Simulation summary

tetragonal Ru3Si2V (#123) by MACE-MPA-0 (machine-learned potential) -> volume 12.9 Å³/atom
KCuTe, (11-20) film, about 11 Å thick (on the ordered crystal's own axes), with Na for the outermost K by r2SCAN -> calculated electronic band gap 1.60 eV
Co2CuNi2, (10-10) thin film, about 8 Å thick (on the ordered crystal's own axes), with Ir for the outermost Ni by PBEsol -> magnetic moment 0.89 Bohr magnetons per atom
orthorhombic PtY6Zn5 (#65) by PBEsol -> lowest Γ-point phonon frequency excluding acoustic modes (imaginary reported as negative) 47.67 cm-1
monoclinic Ag5Pt7 (#8), Zn atom occupying a Pt lattice site (Zn_Pt) (site 5 of 7), 1 in 21 by r2SCAN -> substitutional energy -0.97 eV
cubic GeIrMnZr (#216) by PBEsol+DMFT -> largest long-lived d-shell local moment in the paramagnetic state 0.251 μ_B, maximum instantaneous local moment of a d shell 1.841 μ_B
monoclinic As2SSe2 (#12), Cl atom occupying a Se lattice site (Cl_Se) (3-fold site), 1 in 12 by rVV10 -> substitutional energy -0.61 eV
rhombohedral Rb4SSe(11-20) (#166), 5.5 Å film by PBEsol+D3(BJ) -> electron affinity χ 1.50 eV
tetragonal AgPd14Sc (#123), neutral Sc-on-Pd antisite (Sc_Pd) (site 3 of 5), 32-atom cell, from the pure elements by r2SCAN -> defect formation energy -3.49 eV
K2NiF4-type Ca2GeO4 (#139) by SevenNet-l3i5 (machine-learned potential) -> volume 12.1 Å³/atom [lab value: Ca2GeO4 (Pnma): volume = 14.46 Å³/atom (295 K, diffraction)]
Ti3Nb3Ge2Si (P-62m), (10-10) surface, 11.8 Å film by r2SCAN -> surface energy per unit area 2.31 J m-2
rhombohedral As2B5P2Sb (#160), Si atom occupying an As lattice site (Si_As) (site 2 of 2), 1 in 6 by r2SCAN -> a 3.372 angstrom, cell parameter along the c axis 41.57 angstrom, average distance from the dopant site to its 4 nearest neighbors 2.042 angstrom, volumetric strain based on volume per atom -0.625 %
tetragonal Ni4Pd3Pt (#139) by r2SCAN -> DOS within ~0.2 eV of E_F 1.195 states/eV per atom, spin polarization near E_F -75.97 %, largest on-site spin moment 0.948 μ_B
YbCoO3 (Pnma), (100) surface, 10.8 Å film by PBEsol (remark: doubtful: the gap is so narrow that the bands may be crossed or inverted; 4f levels left out) -> calculated electronic band gap 0.05 eV
tetragonal Co4NiPd2Pt3(110) (#123), 5.6 Å film by HSE06 -> work function 4.69 eV
orthorhombic AgBaSi (#71), neutral vacant Ba site (Va_Ba), 24-atom cell, from the pure elements by SevenNet-0 (machine-learned potential) -> defect formation energy 2.58 eV